Ba1 O4 Pb3 (#107) by DFT-PBEsol (remark: without LO-TO splitting) => ω_max(Γ) 449 cm^-1
ordered Sn0.1Si0.3Ge0.6 (#8), +2.25% [010]/[100] shear strain by DFT-r2SCAN (remark: without LO-TO splitting) => ω_max(Γ) 400 cm^-1
rutile SnO2 (P42/mnm), +0.75% biaxial strain in the (100) plane by rigid-ion Morse (force field) (remark: without LO-TO splitting) => ω_max(Γ) 850 cm^-1; vs measured: unstrained SnO2 (rutile, P42/mnm): highest zone-centre phonon = 776 cm⁻¹ (B2g Raman)
Si2GeGa (Cm) by DFT-HSE06 (remark: without LO-TO splitting) => ω_max(Γ) 432 cm^-1
ordered Sn0.5Ge2.5C (#160), (0001)-plane biaxial strain: +1.5% by DFT-r2SCAN (remark: without LO-TO splitting) => ω_max(Γ) 866 cm^-1
Na2InGaS4 (I-42m) by DFT (LDA) (remark: without LO-TO splitting) => ω_max(Γ) 353 cm^-1
1T-HfS2 (P-3m1), +1% biaxial strain in the (0001) plane by rev-vdW-DF2 (remark: without LO-TO splitting) => ω_max(Γ) 320 cm^-1; vs measured: unstrained HfS2 (P-3m1): highest zone-centre phonon = 338 cm⁻¹ (Raman at room temperature)
cobalt phosphosulphide (#31), -1% uniaxial deformation along [100] by PET-OMat-S (machine-learned potential) (remark: without LO-TO splitting) => ω_max(Γ) 449 cm^-1